DFT (r2SCAN) run on Ru₂FeAl (space group Fm3̄m, No. 225), biaxially strained by +0.8% in the (110) plane (remark: not the ground state) finished: mean in-plane stress, positive in tension = 3.647 GPa
DFT (PBEsol) run on AlH₃ (space group R3̄c, No. 167), at 10 GPa finished: calculated band gap = 2.60 eV; vs experimental value: AlH3 (R-3c) at ambient pressure: optical gap 3.72 eV (powder, UV-vis diffuse reflectance absorption edge)
DFT-LDA run on tetragonal AgGaS₂ finished: volume = 20.5 Å³ per atom; vs experimental value: volume 21.30 Å³/atom (diffraction)
DFT (r2SCAN) run on Sc₂O₃ (space group Pbca, No. 61) (remark: without LO-TO splitting) finished: highest zone-center phonon = 699 cm⁻¹; vs experimental value: Sc2O3 (Ia-3): highest zone-centre phonon 669 cm⁻¹ (powder, Raman)
rSCAN run on Cu2ZnSiS2Te2 (space group C2) (remark: doubtful: it includes the strain energy of another functional's geometry) finished: formation energy = -0.42 eV per atom
PBEsol+D3(BJ)+SOC run on B1 MgTe (remark: doubtful: the gap is so narrow that the bands may be crossed or inverted) finished: calculated band gap = 0.12 eV; vs experimental value: MgTe (phase not stated): band gap 3.5 eV (approximate)
DFT (PBEsol) run on Au₂HgGeS₄ (space group Pmn2₁, No. 31) finished: calculated smallest direct gap = 0.558 eV
r2SCAN+SOC run on Au₄Ag₄Ge (space group I4/mmm, No. 139) finished: formation energy = 0.02 eV per atom
r2SCAN+rVV10 run on CoNi₃Cu₂ (space group P3̄m1, No. 164) finished: magnetic moment = 0.63 μB per atom
DFT (PBEsol) run on Ga₃BP₄ (space group I4̄2m, No. 121), at 3 GPa finished: calculated band gap = 1.03 eV
OFR2 run on CaOsN3 (space group Cmcm) (remark: doubtful: it includes the strain energy of another functional's geometry) finished: formation energy = -0.20 eV per atom
DFT (PBEsol) run on ScTiPbN (space group P3̄m1, No. 164), P3̄m1 ordering, 17% unlike pairs finished: volume = 15.9 Å³ per atom
vdW-DF run on Cd₂HgS₂Se (space group Imm2, No. 44) finished: lowest optical phonon at the zone centre (negative if imaginary) = 23.91 cm⁻¹
DFT (r2SCAN) run on Cs₂RbIrO₆ (space group Fm3̄m, No. 225) finished: shear modulus (Hill average) = 16.68 GPa, Young's modulus (Hill average) = 43.77 GPa, elastic constant C11 = 84.01 GPa, elastic constant C12 = 16.18 GPa, elastic constant C44 = 9.93 GPa
hybrid DFT (HSE06) run on Rb₃NbO₄ (space group I4̄2m, No. 121) finished: electron effective mass = 0.58 electron masses
TASK run on B19 TiAu martensite, under uniaxial strain of +1.5% in the [010] direction finished: magnetic moment = 0.76 μB per atom